Formula  Symmetry  Case  Theory  Remark  Result  experimental value
PbCO2Cl  C2/m  -  r2SCAN meta-GGA  -  lattice parameter a 5.933 Å; b lattice parameter 5.902 Å; cell length c 9.471 Å; mass density 5.769 g/cm³; mean NN distance 1.857 Å; β (conventional cell) 95.62 °  a = 5.941, b = 5.871, c = 9.421 Å (powder X-ray diffraction, on the paper's own axes)
YNi2SiP  Fmm2, #42  -  BLYP  -  theoretical Eg 0.00 eV  -
Ca3GeO5  P-43m  -  BLYP  -  electron band mass 0.43 m_e  -
CaHfPt2  P4/mmm, #123  -  PET-OMat-S (machine-learned potential)  -  atomic volume 20.4 Å3/atom  -
NiWO4  P2/c, #13  (001) in-plane biaxial strain of -2%  HSE06 hybrid DFT  not the ground state  maximum first-shell W–neighbour separation r_max 2.091 Å; strain perpendicular to the (001) plane 1.542 %  -
BaSr2Mg2As4  C2/m, #12  -  r2SCAN+SOC  -  ΔE_mix vs. C2/m Ba3Mg2As4 and C2/m Sr3Mg2As4 21.91 meV atom⁻¹  -
Li2TiF6  P-31m, #162  -  SevenNet-0 (machine-learned potential)  -  modulus of rigidity (Hill average) 31.42 GPa; Young's modulus E in the Hill approximation 79.35 GPa; elastic stiffness constant C11 92.70 GPa; elastic stiffness constant C12 31.54 GPa; elastic stiffness constant C13 36.13 GPa; elastic stiffness constant C33 111.6 GPa  -
BeCdSe2  Cm, #8  (010) in-plane biaxial strain of -2.25%  DFT (PBEsol)  -  lowest Γ-point phonon frequency excluding acoustic modes (imaginary reported as negative) 35.78 cm^-1; average electronic part of the relative permittivity 7.003; mean long-wavelength refractive index 2.646  -
CsCaCl3  P4/mbm, #127  -  r2SCAN meta-GGA  doubtful  atomic volume 31.7 Å3/atom  -
LuAlO3  P21/m, #11  -  r2SCAN meta-GGA  -  theoretical Eg 4.35 eV  -
Rb2YGaBr6  R-3, #148  -  DFT (PBEsol)  without LO-TO splitting  highest Γ-point phonon frequency 182 cm^-1  -
MoCoPt2  Cmcm, #63  -  HSE06 hybrid DFT  -  theoretical Eg 0.00 eV  -
Al2PSb  R3m, #160  (0001) in-plane biaxial strain of +1.2%  DFT (PBEsol)  -  ΔE vs. the undeformed cell 2.989 meV atom⁻¹; average in-plane stress (σxx + σyy)/2 (tensile > 0) 1.612 GPa  -
CaMg5P4  P-3m1  -  DFT (PBEsol)  -  static dielectric constant 17.8  -
KYO2  P63/mmc, #194  -  r2SCAN meta-GGA  -  formation energy -3.07 eV/atom  -
NiPt5Cu4Ga2  C2/m  at 8 GPa  r2SCAN meta-GGA  -  atomic volume 12.9 Å3/atom  -
Ba2CoIr3As4  C222  -  BLYP  -  density of states within about 0.4 eV of the Fermi energy 0.598 states/eV per atom; near-EF spin polarization 8.10 %; largest local spin magnetic moment μ_spin 0.607 μ_B  -
Ge4S7O  Cm, #8  -  HSE06 hybrid DFT  -  electron band mass 0.40 m_e  -
Ca2Ru4Ge2AsP  Amm2, #38  -  PET-MAD-S 1.6 (machine-learned potential)  -  atomic volume 17.5 Å3/atom  -
BaSr3Ni4Si4  I4mm, #107  -  r2SCAN meta-GGA  -  atomic volume 24.5 Å3/atom  -
Ti4IrRh3Sb4  P-43m, #215  -  r2SCAN meta-GGA  -  bulk modulus B0 159 GPa  -
AuPd3  I4/mmm, #139  -  DFT (PBEsol)  -  atomic volume 15.1 Å3/atom  -
Sn3Ge8Si  P3m1, #156  +6.75% [11-20]/[0001] shear strain  DFT-LDA  -  theoretical Eg 0.00 eV  -
HfMoGaC  P-3m1  -  r2SCAN meta-GGA  -  mass density 10.10 g/cm³; mean NN distance 2.330 Å; lattice parameter a 3.186 Å; cell length c 13.32 Å; avg. NN distance at the Mo site (3 neighbors) 2.140 Å  -
HgAlGaSe2  C2/m, #12  -  DFT (PBEsol)  -  atomic volume 26.5 Å3/atom  -
ZnAl2O4  Cmcm  -  r2SCAN meta-GGA  -  hole effective mass mh* harmonically averaged over directions 1.445 m_e  -
Rb2SeCl4I2  I4/m, #87  -  MACE-MPA-0 (machine-learned potential)  -  atomic volume 37.1 Å3/atom  -
Ba2RuAlO6  Fm-3m  +3% shear strain between [110] and [001]  HSE06 hybrid DFT  not the ground state  largest local spin magnetic moment μ_spin 1.770 μ_B; ΔE vs. the undeformed cell 4.677 meV atom⁻¹; shear stress σs 4.106 GPa  -
ScAsSe  I4/mmm, #139  -  DFT (PBEsol)  without LO-TO splitting  highest Γ-point phonon frequency 226 cm^-1  -
Sn2GeSi5  P3m1, #156  (0001) in-plane biaxial strain of -0.8%  HISS+SOC  -  ΔE vs. the undeformed cell 1.894 meV atom⁻¹; average in-plane stress (σxx + σyy)/2 (tensile > 0) -1.630 GPa  -
ZrAlGa2  P4/mmm, #123  -  RPA@r2SCAN  -  formation energy -0.49 eV/atom  -
Mn2FeSi  Pmmm  -  PET-OMat-S (machine-learned potential)  -  modulus of rigidity (Hill average) 118.5 GPa; Young's modulus E in the Hill approximation 301.3 GPa; νH 0.271; longitudinal sound velocity vl (polycrystalline) 7.166 km s⁻¹; speed of sound (shear waves, polycrystal) 4.016 km s⁻¹; θD from elastic constants 599.3 K  -